Computed values

| compound | space group | theory | remark | result | expt. |
|---|---|---|---|---|---|
| CuGaAl | F-43m | DFT (PBEsol) | - | single-crystal elastic constant C44 58.64 GPa; intraband plasma frequency ω_p (isotropic average) 8.300 eV; product of resistivity and electron mean free path, averaged over directions 9.036 10⁻¹⁶ Ω m²; Poisson's ratio (Voigt–Reuss–Hill average) 0.296; polycrystalline longitudinal elastic wave velocity v_l 5.353 km/s; transverse sound velocity v_t of the polycrystalline aggregate 2.883 km/s | - |
| chalcopyrite CuAlSe2 | I-42d, #122 | DFT (PBEsol) | - | single-crystal elastic constant C44 40.45 GPa; frequency of the highest optical mode at Γ in the computed cell 359.8 cm^-1; Poisson's ratio (Voigt–Reuss–Hill average) 0.323; polycrystalline longitudinal elastic wave velocity v_l 4.827 km/s; transverse sound velocity v_t of the polycrystalline aggregate 2.469 km/s; Debye temperature from elastic constants 296.9 K | - |
| CoPdNi4 | F-43m, #216 | DFT (PBEsol) | - | single-crystal elastic constant C44 105.8 GPa; largest local magnetic moment (spin contribution) 2.019 μ_B; Poisson's ratio (Voigt–Reuss–Hill average) 0.309; polycrystalline longitudinal elastic wave velocity v_l 5.881 km/s; transverse sound velocity v_t of the polycrystalline aggregate 3.091 km/s; Debye temperature from elastic constants 456.7 K | - |
| cinnabar (HgS) | P3221 | DFT (PBEsol) | - | single-crystal elastic constant C44 18.18 GPa; Poisson's ratio (Voigt–Reuss–Hill average) 0.242; polycrystalline longitudinal elastic wave velocity v_l 2.236 km/s; transverse sound velocity v_t of the polycrystalline aggregate 1.305 km/s; Debye temperature from elastic constants 150.8 K | C44 21.4 GPa (cinnabar, single crystal), longitudinal speed of sound 2.4 km/s (cinnabar), transverse speed of sound 1.27 km/s (cinnabar); HgS (phase not stated): Debye temperature 152 K (calorimetric, extrapolated to 0 K) |
| CaAgTeI | R-3m, #166 | PET-OMat-S+D3(BJ) (machine-learned potential) | - | single-crystal elastic constant C44 8.39 GPa; Poisson's ratio (Voigt–Reuss–Hill average) 0.312 | - |
| Ga7P3As2Sb2 | R3m | DFT (PBEsol) | - | single-crystal elastic constant C44 35.93 GPa; Poisson's ratio (Voigt–Reuss–Hill average) 0.248; empirical-model Hv 6.185 GPa; polycrystalline longitudinal elastic wave velocity v_l 4.946 km/s; transverse sound velocity v_t of the polycrystalline aggregate 2.863 km/s; Debye temperature from elastic constants 332.1 K | - |
| ordered Cd0.8Hg0.2S0.8Se0.2 | R3m, #160 | PET-MAD-S 1.6 (machine-learned potential) | - | single-crystal elastic constant C44 12.66 GPa; Poisson's ratio (Voigt–Reuss–Hill average) 0.385; polycrystalline longitudinal elastic wave velocity v_l 3.745 km/s; transverse sound velocity v_t of the polycrystalline aggregate 1.618 km/s; Debye temperature from elastic constants 183.2 K | - |
| MgTl2Se4 | R-3m, #166 | rVV10 | - | single-crystal elastic constant C44 7.82 GPa; Poisson's ratio (Voigt–Reuss–Hill average) 0.344 | - |
| SrAgCuGe2 | I-4m2, #119 | PET-OMAD-S (machine-learned potential) | - | single-crystal elastic constant C44 42.64 GPa; Poisson's ratio (Voigt–Reuss–Hill average) 0.273; polycrystalline longitudinal elastic wave velocity v_l 4.208 km/s; transverse sound velocity v_t of the polycrystalline aggregate 2.351 km/s; Debye temperature from elastic constants 289.6 K | - |
| Y2Sc2CAs2 | I4/mmm, #139 | PET-OMAD-S (machine-learned potential) | - | single-crystal elastic constant C44 25.56 GPa; Poisson's ratio (Voigt–Reuss–Hill average) 0.276; polycrystalline longitudinal elastic wave velocity v_l 5.439 km/s; transverse sound velocity v_t of the polycrystalline aggregate 3.026 km/s; Debye temperature from elastic constants 371.8 K | - |
| In8NP7 | P-4m2, #115 | DFT (PBEsol) | - | single-crystal elastic constant C44 43.68 GPa; Poisson's ratio (Voigt–Reuss–Hill average) 0.302; empirical-model Hv 4.927 GPa; polycrystalline longitudinal elastic wave velocity v_l 4.800 km/s; transverse sound velocity v_t of the polycrystalline aggregate 2.558 km/s; Debye temperature from elastic constants 295.3 K | - |
| KCdSb | P63/mmc, #194 | PET-OMat-S (machine-learned potential) | - | single-crystal elastic constant C44 7.53 GPa; Poisson's ratio (Voigt–Reuss–Hill average) 0.234; polycrystalline longitudinal elastic wave velocity v_l 2.987 km/s; transverse sound velocity v_t of the polycrystalline aggregate 1.761 km/s; Debye temperature from elastic constants 175.1 K | KCdSb (tetragonal, P4/nmm): longitudinal speed of sound 2.688 km/s (ceramic, 300 K, ultrasonic echometer), transverse speed of sound 1.565 km/s (ceramic, 300 K, ultrasonic echometer) |
| ordered BeSe0.5Te0.5 | I-42d, #122 | PET-OMAD-S (machine-learned potential) | - | single-crystal elastic constant C44 54.88 GPa; Poisson's ratio (Voigt–Reuss–Hill average) 0.236; polycrystalline longitudinal elastic wave velocity v_l 5.104 km/s; transverse sound velocity v_t of the polycrystalline aggregate 3.000 km/s; Debye temperature from elastic constants 368.6 K | - |
| BaZrN2 | I-42d, #122 | SevenNet-0+D3(BJ) (machine-learned potential) | - | single-crystal elastic constant C44 33.31 GPa; Poisson's ratio (Voigt–Reuss–Hill average) 0.373; polycrystalline longitudinal elastic wave velocity v_l 4.119 km/s; transverse sound velocity v_t of the polycrystalline aggregate 1.853 km/s; Debye temperature from elastic constants 230.1 K | - |
| VMoSe2Te2 | P-6m2 | r2SCAN+rVV10 | - | single-crystal elastic constant C44 13.53 GPa; largest local magnetic moment (spin contribution) 1.123 μ_B; Poisson's ratio (Voigt–Reuss–Hill average) 0.242 | - |
| Al2B3P4As | R3m, #160 | PET-MAD-S 1.6 (machine-learned potential) | - | single-crystal elastic constant C44 69.14 GPa; Poisson's ratio (Voigt–Reuss–Hill average) 0.201; empirical-model Hv 12.26 GPa; polycrystalline longitudinal elastic wave velocity v_l 8.397 km/s; transverse sound velocity v_t of the polycrystalline aggregate 5.137 km/s; Debye temperature from elastic constants 678.8 K | - |
| WMn2Pt | P4/mmm, #123 | PET-OMat-S (machine-learned potential) | - | single-crystal elastic constant C44 161.1 GPa; Poisson's ratio (Voigt–Reuss–Hill average) 0.115; polycrystalline longitudinal elastic wave velocity v_l 3.833 km/s; transverse sound velocity v_t of the polycrystalline aggregate 2.528 km/s; Debye temperature from elastic constants 344.5 K | - |
| LaOsH6 | R-3m, #166 | MACE-MPA-0 (machine-learned potential) | doubtful: it relaxed to a cell whose proportions differ from the given one's by over 8% | single-crystal elastic constant C44 8.85 GPa; Poisson's ratio (Voigt–Reuss–Hill average) 0.325; polycrystalline longitudinal elastic wave velocity v_l 3.528 km/s; transverse sound velocity v_t of the polycrystalline aggregate 1.798 km/s; Debye temperature from elastic constants 287.2 K | - |
| Ta4W3 | I4/mmm, #139 | EAM (force field) | - | single-crystal elastic constant C44 113.8 GPa; Poisson's ratio (Voigt–Reuss–Hill average) 0.318; polycrystalline longitudinal elastic wave velocity v_l 4.500 km/s; transverse sound velocity v_t of the polycrystalline aggregate 2.327 km/s; Debye temperature from elastic constants 301.9 K | - |
| Ca3PBr3 | Pm-3m, #221 | DFT (PBEsol) | - | single-crystal elastic constant C44 18.57 GPa; Poisson's ratio (Voigt–Reuss–Hill average) 0.235; polycrystalline longitudinal elastic wave velocity v_l 4.735 km/s; transverse sound velocity v_t of the polycrystalline aggregate 2.786 km/s; Debye temperature from elastic constants 303.0 K | - |
| ordered Zn0.8Hg0.2S0.2Te0.8 | R3m, #160 | MACE-MPA-0 (machine-learned potential) | - | single-crystal elastic constant C44 16.50 GPa; Poisson's ratio (Voigt–Reuss–Hill average) 0.321; polycrystalline longitudinal elastic wave velocity v_l 3.469 km/s; transverse sound velocity v_t of the polycrystalline aggregate 1.782 km/s; Debye temperature from elastic constants 192.9 K | - |
| AuSn2Sb | R-3m, #166 | PET-OMat-S (machine-learned potential) | - | single-crystal elastic constant C44 41.78 GPa; Poisson's ratio (Voigt–Reuss–Hill average) 0.299; polycrystalline longitudinal elastic wave velocity v_l 3.215 km/s; transverse sound velocity v_t of the polycrystalline aggregate 1.722 km/s; Debye temperature from elastic constants 192.0 K | - |
| ordered AlP0.25As0.75 | I-42m, #121 | GFN1-xTB (tight binding) | - | single-crystal elastic constant C44 41.78 GPa; Poisson's ratio (Voigt–Reuss–Hill average) 0.304; empirical-model Hv 4.636 GPa; polycrystalline longitudinal elastic wave velocity v_l 5.585 km/s; transverse sound velocity v_t of the polycrystalline aggregate 2.961 km/s; Debye temperature from elastic constants 354.0 K | - |
| MnAg8 | I4/mmm | SevenNet-l3i5 (machine-learned potential) | not the ground state | single-crystal elastic constant C44 32.01 GPa; Poisson's ratio (Voigt–Reuss–Hill average) 0.394; polycrystalline longitudinal elastic wave velocity v_l 3.697 km/s; transverse sound velocity v_t of the polycrystalline aggregate 1.550 km/s; Debye temperature from elastic constants 199.7 K | - |